Computed values

When the (010) facet of yttrium niobium oxide YNbO4 (P2/c) (16.2 Å thick) is calculated with GGA-PBEsol, the CBM depth below vacuum is 4.00 eV.
We ran LDA on the (10-10) surface of In5AlAs6 (P31m) (12.7 Å film) and found that its CBM depth below vacuum is 4.44 eV.
When the (10-10) surface of Rb2NaIrBr6 (P-3m1) (6.4 Å film) is calculated with vdW-DF, the CBM depth below vacuum is 2.73 eV.
When the (110) facet of ordered CdSe0.5Te0.5 (Pmn21) (8.0 Å thick) is calculated with BLYP, the CBM depth below vacuum is 4.17 eV.
When the (11-20) facet of thallium chromium vanadium iodide TlCrVI6 (P312) (10.6 Å thick) is calculated with GGA-PBEsol, the CBM depth below vacuum is 5.03 eV.
We ran HSEsol on the (010) facet of ordered Cs0.4Li0.6At (C2/m) (9.6 Å thick) and found that its CBM depth below vacuum is 2.21 eV.
When the (10-10) facet of Pb3 S2 Se4 Sn3 (P-3m1) (10.9 Å thick) is calculated with HSE, the CBM depth below vacuum is 3.96 eV.
When the (010) surface of TiVO4 (P21/m) (3.7 Å film) is calculated with GGA-PBEsol, the CBM depth below vacuum is 4.59 eV.
We ran HSE on the (100) surface of AcZnPO (P4/nmm) (6.1 Å film) and found that its CBM depth below vacuum is 2.67 eV.
We ran LDA on the (0001) facet of cadmium oxide CdO (P63/m) (7.4 Å thick) and found that its CBM depth below vacuum is 5.16 eV.
When the (110) facet of tin selenide SnSe (I4/mmm) (6.0 Å thick) is calculated with HSE, the CBM depth below vacuum is 3.74 eV. When SnSe (orthorhombic (GeS-type, Pnma)) is measured, the electron affinity is 4.03 eV ((100) face, photoemission plus optical absorption).
We ran HISS on a sheet of Fe2Ga2S5 (P63/mmc) (2 layers) (remark: not the ground state; doubtful) and found that its CBM depth below vacuum is 3.29 eV.
We ran GGA-PBEsol on the (001) surface of BeP2 (P41212) (8.5 Å film) and found that its CBM depth below vacuum is 4.30 eV.
When the (10-10) facet of strontium calcium oxide Sr2CaO3 (P-3m1) (12.3 Å thick) is calculated with optB86b-vdW, the CBM depth below vacuum is 2.43 eV.
We ran GGA-PBEsol on the (010) surface of Si (P21/m) (9.6 Å film, hydrogen-capped) and found that its CBM depth below vacuum is 3.33 eV.
When the (100) surface of In2S3 (Imm2) (11.8 Å film) is calculated with MGGAC, the CBM depth below vacuum is 4.40 eV.
We ran GGA-PBEsol on the (100) facet of Ge1 Hf1 O4 (P4/nbm) (10.2 Å thick) and found that its CBM depth below vacuum is 4.01 eV.
When the (100) facet of Co1 P1 Se1 (P21/c) (11.1 Å thick) is calculated with r²SCAN, the CBM depth below vacuum is 4.63 eV.
We ran HLE17 on the (010) surface of Cd2HgO3 (Imm2) (5.4 Å film) and found that its CBM depth below vacuum is 5.65 eV.
We ran SCAN on the (101) facet of indium antimonide InSb (P42/mnm) (12.0 Å thick) and found that its CBM depth below vacuum is 4.13 eV. In the lab, InSb (cubic, F-43m) shows an electron affinity of 4.59 eV.
When the (11-20) facet of lanthanum palladium nickel antimonide La2PdNiSb2 (P-6m2) (4.5 Å thick) is calculated with GGA-PBEsol, the CBM depth below vacuum is 3.69 eV.
We ran HSE06+D3(BJ) on a 2D sheet of Mo2 S5 Se1 Ti1 (Cm) (1-layer) (remark: doubtful: this k-mesh is coarse for a metal) and found that its CBM depth below vacuum is 5.77 eV.
We ran HISS+SOC on the (11-20) facet of sodium silver thallium selenide NaAg2TlSe2 (P-3m1) (6.7 Å thick) and found that its CBM depth below vacuum is 3.75 eV.
When the (010) surface of Na5InO4 (Pmmn) (15.2 Å film) is calculated with r2SCAN+D4, the CBM depth below vacuum is 1.85 eV.
When the (010) facet of F1 Mo1 Na1 O3 (P21/m) (3.7 Å thick) is calculated with r²SCAN, the CBM depth below vacuum is 4.21 eV.
When the (10-10) facet of gold aluminum sulfide AuAlS2 (R-3m) (10.2 Å thick) is calculated with TASK, the CBM depth below vacuum is 5.78 eV.
We ran HISS on the (100) surface of CsTl2NbTe4 (I-42m) (16.4 Å film) and found that its CBM depth below vacuum is 3.73 eV.
We ran HSE12 on a 2D sheet of actinium platinum iodide AcPtI and found that its CBM depth below vacuum is 4.02 eV.
We ran r2SCAN+D4 on a 2D sheet of B2 C8 Cu1 N8 and found that its CBM depth below vacuum is 7.40 eV.
When the (010) facet of As1 N1 Sr2 Zn1 (P21/m) (4.0 Å thick) is calculated with N12-SX, the CBM depth below vacuum is 1.66 eV.
We ran HSE06+D3(BJ) on a sheet of LuScS2Br2 (Pmm2) (1 layer) and found that its CBM depth below vacuum is 4.08 eV.
When a (110) slab of francium thallium chloride FrTlCl3 (about 8 Å thick, with iodine in place of the outermost chlorine) is calculated with HSE, the CBM depth below vacuum is 4.66 eV.